With DFT (r2SCAN), we obtain for copper technetium fluoride (CuTcF6) in P-1 a density of 4.57 g/cm³, an energy above competing phases of -54 meV/atom and a cohesive energy of 4.15 eV/atom. Calculations on InNbF6 in R-3 with r²SCAN+U yield a volume of 19 Å³ per atom. With DFT (r2SCAN), we obtain for CoHF3·H2O in P1 a volume of 9 Å³ per atom. With DFT (r2SCAN), we obtain for LaAsO3 in P21/m an energy of formation of -2.7 eV per atom. With DFT (PBE), we obtain for manganese iron boride (MnFeB2) in Pmc21 an energy of formation of -0.4 eV per atom. With DFT (r2SCAN), we obtain for calcium magnesium cadmium antimonide (Ca4MgCdSb4) in Cm a net moment of 0.0 μB per atom. Calculations on Ac2AgCd in Fm-3m with DFT (r2SCAN) yield an energy of formation of -0.3 eV per atom. Calculations on CoCrO4 (cobalt(II) chromate) in I-4 with DFT (r2SCAN) yield a volume of 20 Å³ per atom. In experiments on CoCrO4 (Cmcm), the volume is 11.92 Å³/atom (diffraction). Calculations on lithium manganese fluoride (LiMnF3) in P-1 with DFT (r2SCAN) yield a net moment of 0.5 μB per atom. With LAK, we obtain for Li4BeP2 in Pmm2 a net moment of 0.0 μB per atom. With r²SCAN+rVV10, we obtain for Tl2CuBeCl6 in P21/m an energy of formation of -1.3 eV per atom. Calculations on sodium copper carbide (NaCuC2) in P4/mmm with DFT (r2SCAN) yield a calculated least direct gap of 1.14 eV. Calculations on nickel beryllium carbide (Ni6Be3C) in Cmmm with DFT (r2SCAN) yield an energy of formation of -0.2 eV per atom. Calculations on EuBi2O4I in P4/mmm with DFT (PBE) yield an energy of formation of -1.7 eV per atom. Calculations on GdAsSe in P4/nmm with DFT (r2SCAN) yield an energy of formation of -1.6 eV per atom. Calculations on RbSbO3 in R-3 with r²SCAN+rVV10 yield a calculated least direct gap of 3.72 eV.